First-principles data

| formula | symmetry | system | experimental value | functional | calculated lowest direct band-gap energy E_dir [eV] |
|---|---|---|---|---|---|
| BiSbN2F2 | - | two-dimensional crystal, lattice parameters set to BiAsN2F2 values | - | HSE06+D3(BJ) | 3.064 |
| wurtzite AlN | P63mc | - | band gap 6.2 eV (2H, 300 K) | RPBE | 4.022 |
| Bi2Te3 | - | two-dimensional crystal, biaxially strained in plane by +0.5% | - | PBE0@PBE | 2.416 |
| rock-salt LiBr | - | at p = 1 GPa | LiBr (NaCl structure, Fm-3m) at ambient pressure: band gap 7.6 eV | GW (G0W0@PBE) | 7.309 |
| Pb3Ti2SnO9 | Cm, monoclinic | uniaxially strained by -3% along [001] | - | mBJ | 2.922 |
| PbFCl-type BaFCl | - | at p = 1.5 GPa | - | HSE06@PBE | 6.821 |
| InS | - | two-dimensional crystal, biaxially strained in plane by +3% | - | HSE06@PBE | 2.273 |
| Zn3S2Te | P3m1, trigonal | - | - | LDA | 0.227 |
| SiGeN2O | P21 | +1% biaxial strain in the (100) plane | - | HSE06@PBE | 5.270 |
| CuAlI3Br | Cm | - | - | HSE03 | 1.759 |
| cubic perovskite BaZrO3 | - | at p = 3 GPa | BaZrO3 (cubic perovskite, Pm-3m) at ambient pressure: smallest direct gap 4.86 eV (UV-visible transmittance) | GW (G0W0@PBE) | 4.806 |
| H2ZrTeO6 | R-3 | at 16 GPa | - | GW (G0W0@PBE) | 5.589 |
| LiLaMo2O8 | I-4, tetragonal | at p = 4 GPa | - | HSE06@PBE | 5.268 |
| Cu2AlGaO4 | P-3m1, trigonal | - | - | B3LYP | 4.551 |
| Ca6P3Br2Cl | P31m | - | - | PBE0@PBE | 3.482 |
| MgLa2TiO6 | P21/c | - | - | PBE | 3.262 |
| W2Mo2Se7Te | Pm | - | - | GFN1-xTB (tight binding) | 1.159 |
| InGaO3 | R3c, rhombohedral | lattice parameters set to BiGaO3 values | unstrained InGaO3 (β-Ga2O3 type, C2/m): band gap 3.3 eV (approximate) | LDA | 1.224 |
| ZrSnS3Se | P3m1 | - | - | HSE06@PBE | 2.204 |
| zinc-blende GeC | - | uniaxially strained by +3.6% along [111] | - | GW (G0W0@PBE) | 3.335 |
| GeSiO4 | C2 | -0.5% uniaxial strain along [001] | - | HSE06@PBE | 6.063 |
| K3Cl2I | P-6m2 | at 8 GPa | - | GW (G0W0@LDA) | 5.415 |
| Tl3Cl2I | P-6m2, hexagonal | - | - | HSE06@PBE | 2.659 |
| ordered GaP0.5As0.5 | Cm, monoclinic | +1.6% axial strain along [001] at fixed cross-section | GaP0.5As0.5 (alloy, F-43m): smallest direct gap 2.04 eV (polycrystal, 1e+17 carriers per cm³, 300 K, electroreflectance) | GW (G0W0@PBEsol) | 1.557 |